| formula | space group | system | theory | remark | result | experiment |
|---|---|---|---|---|---|---|
| GaAlN2 | P3m1 | - | r2SCAN | - | mean electronic relative permittivity 4.757; long-wavelength refractive index (mean over directions) 2.181; birefringence (extraordinary less ordinary index) 0.034 | Al0.5Ga0.5N (alloy, P63mc): electronic permittivity 4.4 (film, in the basal plane, infrared ellipsometry) |
| (001) eta-Sn4Au surface | Ccce, orthorhombic | thickness t = 6.5 Å | PBEsol | - | mean distance to the nearest neighbour 2.693 Å; distance between the film's outermost nuclei 4.792 Å; shortest distance between two atoms 2.675 Å | - |
| TiZrN2O | Cc, monoclinic | - | PBE | - | shortest distance between two atoms 1.854 Å | - |
| (10-10) w-BN surface | P6_3mc, hexagonal | thickness t = 11.0 Å | WC | doubtful: it includes the strain energy of another functional's geometry | surface energy 2.24 J/m2 | - |